Simulation summary

hcp niobium metal | DFT (PBE) | V/N 18.6 A^3/atom [measured: Nb (Im-3m): volume 18.56 Å³/atom (diffraction)]
GeSi3C3Sn in P3m1 | SevenNet-l3i5 (machine-learned potential) | V/N 14.3 A^3/atom
tetragonal CdHgSe2 in #115 | Stillinger-Weber (force field) | V/N 27.9 A^3/atom
monoclinic Ge2STe in #6, -1.6% biaxial strain in the (001) plane | PET-OMat-S (machine-learned potential) | V/N 25.8 A^3/atom
monoclinic WMo3S4Se4 in #6, +1% biaxial strain in the (001) plane | rev-vdW-DF2 | V/N 19.5 A^3/atom
trigonal InAlN2 in #156 | SevenNet-l3i5 (machine-learned potential) | V/N 13.3 A^3/atom
ilmenite-type calcium tin oxide, +0.5% uniaxial strain along [0001] | PET-OMAD-S (machine-learned potential) | V/N 13.4 A^3/atom [measured: unstrained CaSnO3 (R-3): volume 13.29 Å³/atom (diffraction)]
monoclinic CdZnS2 in #8 | Stillinger-Weber (force field) | V/N 22.2 A^3/atom
CuPt-ordered GaAlAs2, at 1 GPa | GFN1-xTB (tight binding) | V/N 22.5 A^3/atom
δ′-NbN in P63/mmc | RPBE | V/N 10.9 A^3/atom [measured: volume 10.55 Å³/atom (diffraction)]
ScNb2VB4 in P1 | SevenNet-0 (machine-learned potential) | V/N 11.3 A^3/atom
monoclinic Al3GaO6 in #8 | PET-OMAD-S (machine-learned potential) | V/N 9.8 A^3/atom
cubic Sr2TiPbO6 in #225 | MACE-MPA-0+D3(BJ) (machine-learned potential) | V/N 13.6 A^3/atom
GaAlAsSb in R3m | PET-OMat-S (machine-learned potential) | V/N 26.7 A^3/atom
rock-salt scandium mononitride, -3.6% uniaxial strain along [110] | DFT (PBEsol) | V/N 10.9 A^3/atom [measured: unstrained ScN (Fm-3m): volume 11.46 Å³/atom (diffraction)]
rhombohedral InGaAsSb in #160 | DFT (r2SCAN) | V/N 28.7 A^3/atom
monoclinic NbAl in #12 | DFT (PBE) | V/N 17.2 A^3/atom
tetragonal PbSnH4 in #129 | r²SCAN+rVV10 | V/N 13.2 A^3/atom
rhombohedral Bi in R-3m | SevenNet-l3i5 (machine-learned potential) | V/N 36.9 A^3/atom [measured: volume 35.38 Å³/atom (diffraction)]
trigonal CdZn5S5Se in #156, -2% biaxial strain in the (11-20) plane | Stillinger-Weber (force field) | V/N 20.7 A^3/atom
trigonal LaLuAl2O6 in #164 | DFT (r2SCAN) | V/N 12.4 A^3/atom
rock-salt germanium monoselenide | MACE-MPA-0 (machine-learned potential) | V/N 22.7 A^3/atom [measured: GeSe (Pnma): volume 22.57 Å³/atom (diffraction)]
monoclinic Pb4Zn2SeTe5 in #6, -0.5% uniaxial strain along [100] | PET-OMat-S (machine-learned potential) | V/N 34.4 A^3/atom
monoclinic HfZr2TiO8 in #8, +1.5% uniaxial strain along [100] | DFT (PBE) | V/N 13.8 A^3/atom